Computed values

With PBE, we obtain for orthorhombic InI [#63] a volume of 39.2 Å³ per atom. Experiment gives InI (Cmcm) a volume of 37.35 Å³/atom (diffraction).
Calculations on rhombohedral Ga5AsSb4 [#160] with PET-OMAD-S (machine-learned potential) yield a volume of 27.3 Å³ per atom.
Calculations on rhombohedral PbSnBi2 [#160] with LDA yield a volume of 31.3 Å³ per atom.
Calculations on BaCaNb2O6 [P4/mmm] (+1.5% biaxial strain in the (110) plane) with PET-OMat-S (machine-learned potential) yield a volume of 14.0 Å³ per atom.
Calculations on hexagonal Na2LiNbO4 [#187] with SevenNet-l3i5 (machine-learned potential) yield a volume of 13.3 Å³ per atom.
Calculations on trigonal TiSiC2 [#156] (-1% strain applied along the [0001] axis) with MACE-MPA-0 (machine-learned potential) yield a volume of 11.9 Å³ per atom.
Calculations on 2H-SiC [#186] (+1.2% strain applied along the [1-100] axis) with GFN1-xTB (tight binding) yield a volume of 11.4 Å³ per atom. When unstrained SiC (P63mc) is measured, the volume is 10.34 Å³/atom (diffraction).
Calculations on KLiSnN2 [P-4m2] (+0.5% biaxial strain in the (100) plane) with r2SCAN yield a volume of 17.3 Å³ per atom.
Calculations on tetragonal GaBP2 [#115] with MACE-MPA-0 (machine-learned potential) yield a volume of 15.6 Å³ per atom.
With PBE, we obtain for monoclinic MgLa2TiO6 [#14] (biaxial ε_∥ = -1.5%, (001) plane) a volume of 12.3 Å³ per atom. Measurements on unstrained MgLa2TiO6 (P21/c) find a volume of 12.10 Å³/atom (diffraction).
With CHGNet 0.3.0 (machine-learned potential), we obtain for monoclinic GaAlSb2 [#6] (+0.8% strain applied along the [010] axis) a volume of 29.8 Å³ per atom.
With PBE, we obtain for orthorhombic HfPtS2Se2 [#44] a volume of 23.1 Å³ per atom.
Calculations on cubic KBH4 [F-43m] with SevenNet-l3i5 (machine-learned potential) yield a volume of 12.6 Å³ per atom. Experiment gives KBH4 (P42/nmc) a volume of 12.01 Å³/atom (diffraction).
With r2SCAN, we obtain for zinc-blende GaP [F-43m] a volume of 20.6 Å³ per atom. In the lab, GaP (F-43m) shows a volume of 20.24 Å³/atom (diffraction).
With PBEsol, we obtain for hexagonal Ge3Si3N8 [#174] (biaxial ε_∥ = +1.6%, (0001) plane) a volume of 11.7 Å³ per atom.
With PET-OMat-S+D3(BJ) (machine-learned potential), we obtain for Ga4Al2P3As3 [P3m1] (-1% uniaxial strain along [11-20]) a volume of 21.4 Å³ per atom.
With PET-MAD-S 1.6 (machine-learned potential), we obtain for trigonal Al3PAsSb [#156] (under 6 GPa pressure) a volume of 22.3 Å³ per atom.
With MACE-MPA-0 (machine-learned potential), we obtain for orthorhombic RuPdSi2 [#31] a volume of 14.2 Å³ per atom.
Calculations on α-CsPbI3 with PBE+D3 yield a volume of 51.2 Å³ per atom. As measured, CsPbI3 (Pnma) has a volume of 44.51 Å³/atom (295 K, diffraction).
With r2SCAN, we obtain for trigonal TiGeSi2O8 [#156] a volume of 19.5 Å³ per atom.
Calculations on monoclinic WPtS4 [#12] (under 3 GPa pressure) with PBE+D3(BJ) yield a volume of 18.0 Å³ per atom.
With MACE-MPA-0 (machine-learned potential), we obtain for rutile (TiO2) (+1.5% strain applied along the [110] axis) a volume of 10.8 Å³ per atom. As measured, unstrained TiO2 (P42/mnm) has a volume of 10.40 Å³/atom (diffraction).
Calculations on calcite-type SrCO3 (+1.5% strain applied along the [1-100] axis) with SevenNet-l3i5+D3(BJ) (machine-learned potential) yield a volume of 14.6 Å³ per atom. Experimentally, unstrained SrCO3 (Pnma) has a volume of 12.95 Å³/atom (diffraction).
With PET-MAD-S 1.6 (machine-learned potential), we obtain for orthorhombic Pb2SSe [#25] a volume of 28.3 Å³ per atom.
Calculations on monoclinic WGeSi [#8] (biaxial ε_∥ = +2%, (001) plane) with PBE yield a volume of 15.0 Å³ per atom.
With PET-MAD-S 1.6 (machine-learned potential), we obtain for hexagonal BaSnGe3O9 [#188] (under 16 GPa pressure) a volume of 13.6 Å³ per atom. Measurements on BaSnGe3O9 (P-6c2) at ambient pressure find a volume of 15.04 Å³/atom (diffraction).
With MACE-MPA-0 (machine-learned potential), we obtain for NaLaSn2O6 [Imm2] (at 12 GPa) a volume of 12.3 Å³ per atom.
Calculations on A15 Mo3Si (biaxial ε_∥ = -1%, (110) plane) with PBEsol yield a volume of 14.2 Å³ per atom. Measurements on unstrained Mo3Si (Pm-3n) find a volume of 14.61 Å³/atom (diffraction).
With PBE+D3(BJ), we obtain for 3R-MoSSe [#160] (under 4 GPa pressure) a volume of 17.2 Å³ per atom.
With MACE-MPA-0 (machine-learned potential), we obtain for tetragonal In2GaAlN4 [#111] a volume of 13.3 Å³ per atom.
Calculations on triclinic Te2Se7 [#1] (under 2 GPa pressure) with PET-OMAD-S (machine-learned potential) yield a volume of 24.1 Å³ per atom.
Calculations on monoclinic MgZn3O4 [#9] with r2SCAN yield a volume of 11.9 Å³ per atom.